Ba1 F5 Ti1 [Imma] by r2SCAN+U -> volume per atom 16 Å³/atom
CsGaO2 [Ima2], no spin by r2SCAN+U -> theoretical density 5.46 g/cm³
Li1 Pb1 Pd1 [Cmcm] by DFT-r2SCAN -> magnetization M 0.0 μB/atom
strontium dichromate [Cmme], ISPIN = 1 by DFT-r2SCAN -> theoretical density 3.12 g/cm³, atomisation energy per atom 5.05 eV per atom
ordered Cs0.6Li0.4Cl [P-4m2] by r2SCAN+rVV10 -> theoretical density 3.45 g/cm³, energy above the lowest-energy combination of other phases 18 meV per atom, atomisation energy per atom 3.45 eV per atom
Al1 Cu3 Fe2 O6 [C2/m] by DFT-r2SCAN -> largest atom-resolved magnetic moment 3.87 μB, spontaneous magnetization 0.00 T, energetic preference for ferromagnetism over the lowest-lying alternative ordering -22 meV per magnetic atom
Al1 Cs1 S1 Te1 [C2] by HSEsol -> volume per atom 36 Å³/atom
Gd1 Na1 Sr2 Te4 [I4/mmm] by r2SCAN+rVV10 -> ΔH_f -1.8 eV per atom
Fe2 O1 S2 Sr1 [Pmmn] by DFT-r2SCAN -> theoretical density 4.13 g/cm³, energy above the lowest-energy combination of other phases -7 meV per atom, atomisation energy per atom 4.80 eV per atom
Co2 O5 Sr2 [P2_1] by DFT-r2SCAN -> theoretical density 5.15 g/cm³, atomisation energy per atom 5.13 eV per atom
K2FeO4 [Pnma] by DFT-r2SCAN -> ΔH_f -1.6 eV per atom [measured: formation enthalpy -1027 kJ/mol]
dibarium ferrite [Ama2] by r2SCAN+U -> ΔH_f -2.3 eV per atom
monoclinic potassium chlorate [P2_1/m] by DFT-PBE -> volume per atom 19 Å³/atom [measured: volume 17.05 Å³/atom (diffraction)]
Mn2 O6 Ta1 V1 [R3] by DFT-r2SCAN -> volume per atom 11 Å³/atom
Co1 Cr1 P1 Si1 [P2_1] by DFT-r2SCAN -> volume per atom 11 Å³/atom
I1 O4 Pa1 Pb2 [P4/mmm] by r2SCAN+rVV10 -> modulus of elasticity in shear 39 GPa, elastic modulus (E) 100 GPa